First-principles data

According to PBEsol, tetragonal MgZnO2 [I4_1/amd, tetragonal] has an electron band mass of 0.27 m₀. According to PBE, tetragonal ScAlN2 [P4/mmm, tetragonal] ([110] axis strained uniaxially by -1.5%) has an electron band mass of 0.23 m₀. According to PBEsol+D3(BJ)+SOC, wurtzite ZnTe (at p = 3 GPa) has an electron band mass of 0.09 m₀. In experiments on ZnTe (phase not stated) at ambient pressure, the electron mass is 0.124 m_e (1.5 K, polaron mass). At the GLLB-SC level, rock-salt SrTe (biaxial ε_∥ = +1.2%, (110) plane) (remark: doubtful) shows an electron band mass of 0.37 m₀. At the PBE level, tetragonal ScAl2N3 [I-4m2, tetragonal] shows an electron band mass of 0.47 m₀. At the PBE level, InGaN2 [P-4m2] shows an electron band mass of 0.05 m₀. According to WC, cubic BP has an electron band mass of 0.31 m₀. Measurements on it find an electron mass of 0.67 m_e (zincblende, 300 K). At the LDA level, cubic Cs3NaI4 [Pm-3m, cubic] shows an electron band mass of 0.36 m₀. According to PBE, 2H-ZnS (at p = 7.5 GPa) has an electron band mass of 0.19 m₀. Measurements on ZnS (P63mc) at ambient pressure find an electron mass of 0.28 m_e (experimental value quoted from Madelung's 1992 compilation). At the optB88-vdW level, tetragonal Li2AlGaTe4 [I-4, tetragonal] shows an electron band mass of 0.40 m₀. At the optB86b-vdW level, tetragonal Zn2STe [P-4m2, tetragonal] (biaxial ε_∥ = +2.4%, (001) plane) shows an electron band mass of 0.12 m₀. According to WC, rhombohedral KO3Br [R3m, rhombohedral] (biaxial ε_∥ = +1.2%, (0001) plane) has an electron band mass of 0.68 m₀. According to PBEsol, cubic Li2S (biaxial ε_∥ = +1.2%, (111) plane) has an electron band mass of 0.40 m₀. At the PBE level, rhombohedral TlYS2 [R-3m, rhombohedral] (at the lattice parameters of KYS2) shows an electron band mass of 0.72 m₀. At the PBEsol level, M'-type YTaO4 shows an electron band mass of 1.65 m₀. According to PBE, B1 NaF (at p = 1.5 GPa) has an electron band mass of 0.56 m₀.